{"formula": "Si2GeC", "sg": "Cm", "xc": "r²SCAN", "volume [Å^3/atom]": 15.9}
{"formula": "TiTeS", "sg": "Cm", "xc": "rVV10", "volume [Å^3/atom]": 24.4}
{"formula": "RhPtCu4", "sg": "P4/mmm", "xc": "BEEF-vdW", "volume [Å^3/atom]": 13.3}
{"formula": "Cd3N", "sg": "P-6m2", "xc": "PET-OMat-S (machine-learned potential)", "volume [Å^3/atom]": 18.8}
{"formula": "MgIrGa", "sg": "I4mm", "case": "(001)-plane biaxial strain: +1%", "xc": "r²SCAN", "volume [Å^3/atom]": 15.2}
{"formula": "NbNi4", "sg": "I4/m", "xc": "MACE-MPA-0 (machine-learned potential)", "volume [Å^3/atom]": 12.2}
{"formula": "chalcopyrite cadmium germanium diphosphide", "case": "-1.5% strain applied along the [001] axis", "xc": "HSE", "volume [Å^3/atom]": 22.4, "measured": "unstrained CdGeP2 (I-42d): volume 22.15 Å³/atom (diffraction)"}
{"formula": "InGaAl2N4", "sg": "C2/m", "case": "at 4 GPa", "xc": "HSE", "volume [Å^3/atom]": 9.4}
{"formula": "fluorite-type cobalt disilicide", "xc": "r2SCAN+rVV10", "volume [Å^3/atom]": 12.5, "measured": "volume 12.87 Å³/atom (diffraction)"}
{"formula": "AuGa", "sg": "P21/m", "xc": "GGA-PBEsol", "volume [Å^3/atom]": 17.1, "measured": "AuGa (Pnma): volume 17.14 Å³/atom (diffraction)"}
{"formula": "MoRu", "sg": "P-6m2", "xc": "HSE", "volume [Å^3/atom]": 14.2}
{"formula": "barium silicide", "sg": "P6/mmm", "case": "+0.5% strain applied along the [11-20] axis", "xc": "revTPSS", "volume [Å^3/atom]": 24.4, "measured": "unstrained BaSi2 (P6/mmm): volume 26.87 Å³/atom (diffraction)"}